DFT results

Task: estimate the HSE06 result for Ag2CuSiS4 (I-4) (remark: without LO-TO splitting).
Answer: top zone-centre optical mode 501 1/cm

Q: What does r2SCAN give for TiIn₃ (I4/mmm) (remark: without LO-TO splitting)?
A: The top zone-centre optical mode is 196 1/cm.

Task: estimate the r2SCAN result for MgP (I4/mmm) (remark: without LO-TO splitting).
Answer: top zone-centre optical mode 477 1/cm

Task: estimate the PBEsol result for Ga₄GeAs₂Se (I-42m) (remark: without LO-TO splitting).
Answer: top zone-centre optical mode 284 1/cm

Q: What does HSE06 give for CsRbBi2S4 (C2) (remark: without LO-TO splitting)?
A: The top zone-centre optical mode is 316 1/cm.

Q: What does HSE06 give for TaV₃ (Fm-3m) (remark: without LO-TO splitting)?
A: The top zone-centre optical mode is 232 1/cm.

Q: What does HSE06 give for Pt₄NbV₃ (I4/mmm) (remark: without LO-TO splitting)?
A: The top zone-centre optical mode is 256 1/cm.

Task: estimate the PBEsol result for HgCd₂SSe₂ (P3m1) (remark: without LO-TO splitting).
Answer: top zone-centre optical mode 263 1/cm

Q: What does HSE06 give for ScSbV₂O₈ (P2) (remark: without LO-TO splitting)?
A: The top zone-centre optical mode is 971 1/cm.

Task: estimate the r2SCAN result for Ag2CuSbTe4 (I-42m) (+1% uniaxial strain along [100]) (remark: without LO-TO splitting).
Answer: top zone-centre optical mode 169 1/cm

Task: estimate the r2SCAN result for NiAs-type MgS (P63/mmc) (remark: without LO-TO splitting).
Answer: top zone-centre optical mode 416 1/cm
Experimentally, MgS (Fm-3m) has a highest zone-centre phonon of 240 cm⁻¹ (infrared spectroscopy).

Q: What does PBEsol give for ordered Mg₀.₂₅Cd₀.₅Hg₀.₂₅S (Pm) (-1.2% uniaxial strain along [001]) (remark: without LO-TO splitting)?
A: The top zone-centre optical mode is 338 1/cm.

Task: estimate the LDA result for nitrogen dioxide (NO₂) (Im-3) (at 4 GPa) (remark: without LO-TO splitting).
Answer: top zone-centre optical mode 1828 1/cm
Experiment gives NO2 (Im-3) at ambient pressure a highest zone-centre phonon of 1724 cm⁻¹ (Raman).

Q: What does LDA give for Ca₃PBr₃ (Pm-3m) (remark: without LO-TO splitting)?
A: The top zone-centre optical mode is 239 1/cm.

Task: estimate the rVV10 result for HfZrPtSe₆ (P3m1) (+1% biaxial strain in the (0001) plane, other dimensions held) (remark: without LO-TO splitting).
Answer: top zone-centre optical mode 240 1/cm

Task: estimate the r2SCAN result for RbKAuAs (P21/m) (-2.25% biaxial strain in the (010) plane) (remark: without LO-TO splitting).
Answer: top zone-centre optical mode 211 1/cm